DFT results

DFT-PBE run on NaYF4 (R-3m) (remark: doubtful) finished: cell length a = 3.951 angstrom, c lattice constant = 19.14 angstrom
PBE+D3(BJ) run on MnBi2Te4 (R-3m) finished: cell length a = 4.280 angstrom, c lattice constant = 40.34 angstrom, calculated density = 7.655 g/cm³, mean NN distance = 2.975 angstrom, mean interlayer d-spacing = 13.45 angstrom [experiment: a = 4.331, c = 40.915 Å (powder X-ray diffraction refinement)]
DFT-r2SCAN run on Hf₂Ti₃NbN₆ (No. 12), C-for-N substitution (next to 3 Hf and 3 Ti), 16.7% C doping finished: cell length a = 16.13 angstrom, cell parameter along the b axis = 3.105 angstrom, c lattice constant = 5.377 angstrom, average nearest-neighbor distance at the 6-coordinate dopant site = 2.195 angstrom, change in cell volume per atom = 1.080 %
DFT-PBEsol run on In₄GaP₂As₃ (No. 160) finished: cell length a = 4.187 angstrom, c lattice constant = 51.41 angstrom, calculated density = 5.206 g/cm³, mean NN distance = 2.543 angstrom, shortest interatomic distance d_min = 2.453 angstrom
PBE+D3(BJ) run on 1T-RhTe2 (P-3m1) finished: cell length a = 3.908 angstrom, c lattice constant = 5.286 angstrom [experiment: a = 3.92, c = 5.41 Å (CdI2 type, high-temperature form)]
DFT-PBE run on hexagonal LiO, F-for-O substitution, 1 out of 16 finished: cell length a = 3.137 angstrom, c lattice constant = 7.964 angstrom, average nearest-neighbor distance at the doped site = 1.968 angstrom, change in cell volume per atom = 2.280 %
rev-vdW-DF2 run on CdI2-type FeBr₂ finished: cell length a = 3.674 angstrom, c lattice constant = 6.214 angstrom, calculated density = 4.930 g/cm³, mean NN distance = 2.602 angstrom, mean interlayer d-spacing = 6.214 angstrom [experiment: a = 3.74 Å (CdI2 type), density = 4.636 g/cm³ (C6)]
rev-vdW-DF2 run on ordered SnS₀.₇₅Se₀.₂₅ (No. 44), Bi-for-Sn substitution (next to 5 S), 1 out of 12 finished: cell length a = 4.146 angstrom, cell parameter along the b axis = 8.236 angstrom, c lattice constant = 11.66 angstrom, average nearest-neighbor distance at the 5-coordinate dopant site = 2.837 angstrom, change in cell volume per atom = 0.146 %
DFT-PBEsol run on Mg5Pb (P-62m), In substituting for Mg (next to 10 Mg and 2 Pb), 1 in 30 finished: cell length a = 5.512 angstrom, c lattice constant = 5.352 angstrom, average nearest-neighbor distance at the 12-coordinate dopant site = 3.219 angstrom, change in cell volume per atom = 0.074 %
PBE+D3(BJ) run on MoSeTe (No. 6) finished: cell length a = 6.131 angstrom, cell parameter along the b axis = 3.357 angstrom, c lattice constant = 12.90 angstrom, calculated density = 7.577 g/cm³, mean NN distance = 2.601 angstrom, cell angle beta (conventional cell) = 92.56 °
DFT-PBEsol run on YNbB₄ (No. 47) finished: cell length a = 3.151 angstrom, cell parameter along the b axis = 3.526 angstrom, c lattice constant = 5.520 angstrom
DFT-PBE run on stannite Cu₂CoSiS₄ (remark: not the ground state) finished: cell length a = 5.208 angstrom, c lattice constant = 10.51 angstrom [experiment: a = 5.264, c = 10.316 Å (X-ray powder diffraction)]
DFT (LDA) run on In₅GaN₃As₃ (No. 157) finished: cell length a = 6.500 angstrom, c lattice constant = 6.501 angstrom
DFT-PBEsol run on GdPt₂Sn (No. 194), Al-for-Sn substitution, 12.5% Al doping finished: cell length a = 4.507 angstrom, c lattice constant = 9.012 angstrom, average nearest-neighbor distance at the 6-coordinate dopant site = 2.620 angstrom, change in cell volume per atom = -0.861 %
DFT-PBE run on ordered Mg₀.₇₅Zn₀.₂₅O (No. 12), N-for-O substitution (next to 5 Mg and 1 Zn), 6.25% N doping finished: cell length a = 10.07 angstrom, cell parameter along the b axis = 3.038 angstrom, c lattice constant = 5.206 angstrom, average nearest-neighbor distance at the 6-coordinate dopant site = 2.141 angstrom, change in cell volume per atom = 0.636 %
DFT-PBE run on ordered Ga₀.₇₅Al₀.₂₅N (No. 6), C-for-N substitution (site 1 of 4), 12.5% C doping finished: cell length a = 5.243 angstrom, cell parameter along the b axis = 3.214 angstrom, c lattice constant = 5.549 angstrom, average nearest-neighbor distance at the 4-coordinate dopant site = 1.979 angstrom, change in cell volume per atom = 1.849 %
PBE+D3(BJ) run on NiTe (R-3m) finished: cell length a = 3.799 angstrom, c lattice constant = 19.47 angstrom, calculated density = 7.627 g/cm³, mean NN distance = 2.476 angstrom, mean interlayer d-spacing = 6.491 angstrom [experiment: NiTe (NiAs type, P63/mmc): density = 8.5 g/cm³ (X-ray density, X-ray powder diffraction)]
DFT-PBE run on HfZrS₂Te₂, ultrathin sheet finished: cell length a = 3.791 angstrom, cell parameter along the b axis = 6.582 angstrom, vertical distance between the top and bottom atoms = 3.260 angstrom
DFT-PBEsol run on InGaAl₂Sb₄ (No. 156), Cd-for-In substitution, 1 out of 4 finished: cell length a = 4.378 angstrom, c lattice constant = 14.57 angstrom, average nearest-neighbor distance at the 4-coordinate dopant site = 2.745 angstrom, change in cell volume per atom = -0.696 %
DFT-r2SCAN run on ordered Ge₀.₄Si₀.₆ (No. 12), Co-for-Si substitution (site 2 of 3), 8.33% Co doping finished: cell length a = 20.05 angstrom, cell parameter along the b axis = 3.903 angstrom, c lattice constant = 5.502 angstrom, average nearest-neighbor distance at the 4-coordinate dopant site = 2.263 angstrom, change in cell volume per atom = -1.618 %
DFT-PBEsol run on FeCoNi (No. 156) finished: cell length a = 2.456 angstrom, c lattice constant = 6.094 angstrom, calculated density = 9.050 g/cm³, mean NN distance = 2.456 angstrom, shortest interatomic distance d_min = 2.456 angstrom
DFT-PBEsol run on CoSi (R3), Bi substituting for Si (site 2 of 2), under +1.6% of biaxial strain in the (111) plane, 1 in 16 finished: cell length a = 6.302 angstrom, c lattice constant = 7.713 angstrom, average nearest-neighbor distance at the 13-coordinate dopant site = 2.667 angstrom, change in cell volume per atom = 2.685 %
DFT-PBE run on ordered Hf₀.₄Zr₀.₆O₂ (No. 139), N-for-O substitution (site 3 of 3), 5% N doping finished: cell length a = 3.602 angstrom, c lattice constant = 25.81 angstrom, average nearest-neighbor distance at the 4-coordinate dopant site = 2.232 angstrom, change in cell volume per atom = 0.974 %
DFT-PBEsol run on Na2HgSn (F-43m), Au substituting for Hg, 1 in 8 finished: cell length a = 7.166 angstrom, average nearest-neighbor distance at the 8-coordinate dopant site = 3.028 angstrom, change in cell volume per atom = -1.557 %
DFT-PBEsol run on alpha-CsCl (Pm-3m) finished: cell length a = 4.064 angstrom [experiment: a = 4.108 Å (CsCl structure)]
DFT-r2SCAN run on Fe2PtNi (Cmmm) finished: cell length a = 5.199 angstrom, cell parameter along the b axis = 7.337 angstrom, c lattice constant = 2.663 angstrom
DFT-PBEsol run on ZrSiO₄ (No. 216), Al-for-Si substitution, 1 out of 4 finished: cell length a = 8.325 angstrom, average nearest-neighbor distance at the 4-coordinate dopant site = 1.749 angstrom, change in cell volume per atom = 2.699 %
DFT-PBEsol run on ordered CdS₀.₂₅Se₀.₇₅ (No. 6), As-for-Se substitution (site 3 of 3), 16.7% As doping finished: cell length a = 6.980 angstrom, cell parameter along the b axis = 4.177 angstrom, c lattice constant = 7.410 angstrom, average nearest-neighbor distance at the 4-coordinate dopant site = 2.579 angstrom, change in cell volume per atom = -0.418 %
DFT-PBEsol run on MoSn₃O₈ (No. 65) finished: cell length a = 6.690 angstrom, cell parameter along the b axis = 6.690 angstrom, c lattice constant = 6.459 angstrom
DFT-PBEsol run on ZrWAl₆ (No. 12), Sn-for-Al substitution (next to 8 Al, 2 W and 2 Zr), 8.33% Sn doping, +1% biaxial strain in the (001) plane ({101} in the parent tetragonal cell) finished: cell length a = 9.490 angstrom, cell parameter along the b axis = 3.883 angstrom, c lattice constant = 7.734 angstrom, average nearest-neighbor distance at the 12-coordinate dopant site = 2.912 angstrom, change in cell volume per atom = 1.189 %
DFT-PBEsol run on HfMoSi (No. 62) finished: cell length a = 6.902 angstrom, cell parameter along the b axis = 3.457 angstrom, c lattice constant = 8.131 angstrom, calculated density = 10.36 g/cm³, mean NN distance = 2.565 angstrom, shortest interatomic distance d_min = 2.493 angstrom
DFT-r2SCAN run on La₃Y₃Ta₂O₁₄ (No. 6) finished: cell length a = 6.549 angstrom, cell parameter along the b axis = 7.645 angstrom, c lattice constant = 6.576 angstrom, calculated density = 6.827 g/cm³, mean NN distance = 2.108 angstrom, cell angle beta (conventional cell) = 110.3 °